With DFT-PBEsol, we obtain for C4TaTi2V3 (space group #164) (at 8 GPa) a magnetization M of 0.2 μB/atom.
With DFT-r2SCAN, we obtain for Pt12Ni2Ru (space group I4/m) a magnetization M of 0.4 μB/atom.
With TM, we obtain for Hf2S5SeV (space group #8) (at 2 GPa) a magnetization M of 0.1 μB/atom.
With DFT-HSE06, we obtain for BrCl5Cs2KMo (space group #107) a magnetization M of 0.3 μB/atom.
With DFT-PBEsol, we obtain for ZrTiV2Pd12 (space group I4/mmm) a magnetization M of 0.2 μB/atom.
With rSCAN, we obtain for L10 CoPt (under biaxial strain of +4.5% in the (001) plane, other dimensions fixed) a magnetization M of 1.3 μB/atom. In the lab, unstrained CoPt (P4/mmm) shows a net moment of 1.2 μB/atom.
Calculations on Pt3Se6Te2V (space group #156) (uniaxial strain ε = -2% along [11-20]) with r2SCAN+D3(BJ) yield a magnetization M of 0.1 μB/atom.
With DFT-r2SCAN, we obtain for FePt5 (space group #65) (AFM, alternating (010) planes) a magnetization M of 0.0 μB/atom.
With DFT-PBEsol, we obtain for L12 Ni3Fe (space group Pm-3m) (+4.5% biaxial strain in the (111) plane) a magnetization M of 1.2 μB/atom. Experimentally, unstrained Fe0.25Ni0.75 (Pm-3m) has a saturation moment per atom of 1.22 μB (single crystal, 300 K, atomically ordered, volume magnetization).
Calculations on SmSF (space group P4/nmm) (at 16 GPa) with mTASK yield a magnetization M of 1.7 μB/atom.
With DFT-PBEsol, we obtain for Al2Co3Cu (space group #156) (at 4.5 GPa) a magnetization M of 0.6 μB/atom.
Calculations on Na2HgMnCl6 (space group R3) with DD-r2SCANH yield a magnetization M of 0.5 μB/atom.
Calculations on AcBrFeO6 (space group #149) (same cell size and shape as AcFeO6I) with DFT-r2SCAN (remark: doubtful: the run may have ended in a false, metastable or unconverged electronic or spin state) yield a magnetization M of 0.3 μB/atom.
Calculations on CoIrMnSn (space group #216) (uniaxial strain ε = +2% along [110]) with DFT (LDA) yield a magnetization M of 1.3 μB/atom.
With DFT-HSE06, we obtain for Ba3NiO4 (space group #167) (biaxial ε∥ = +1%, (0001) plane) a magnetization M of 0.2 μB/atom.
With rev-vdW-DF2+SOC, we obtain for CrMn3Te8 (space group #166) a magnetization M of 0.9 μB/atom.